| compound | symmetry | case | method | remark | result | measured |
|---|---|---|---|---|---|---|
| W3S5Se | - | sheet, +2.25% uniaxial strain along a shortest lattice vector, other dimensions held | DFT (PBE) | doubtful | electron affinity (EA) 3.90 eV | - |
| monoclinic ordered Zr$_{0.5}$Ti$_{0.5}$Si$_{0.5}$Ge$_{0.5}$ | Pm | (001) in-plane biaxial strain of +1.5% | DFT (PBEsol) | - | average DOS within approximately ±0.2 eV of the Fermi level 0.278 states/eV per atom; strain energy E$_{s}$ 5.238 meV/atom; average in-plane normal stress (+ tensile, − compressive) 3.707 GPa | - |
| pentlandite Co$_{9}$S$_{8}$ | - | - | DFT (PBE) | - | average DOS within approximately ±0.4 eV of the Fermi level 0.454 states/eV per atom | - |
| 33R-SiC | - | -1% uniaxial deformation along [1$\bar{1}$00] | PET-OMat-S (machine-learned potential) | - | V/N 10.4 Å³/atom | unstrained SiC (P3m1): volume 10.34 Å³/atom (diffraction) |
| VTe$_{2}$ | - | freestanding sheet | r2SCAN meta-GGA | - | spin polarization near E$_{F}$ 63.93 % | - |
| cubic BiPb$_{2}$ScO$_{6}$ | Fm$\bar{3}$m | - | DFT (PBE) | doubtful | calculated VBM–CBM gap 1.90 eV | - |
| rhombohedral Cu$_{2}$NiRu | R3m | - | DFT (PBE) | - | basal-plane ρλ 6.503 10⁻¹⁶ Ω m²; (ρλ)_c 10.50 10⁻¹⁶ Ω m² | - |
| tetrataenite (NiFe) | - | - | r2SCAN meta-GGA | - | incompressibility 192 GPa | - |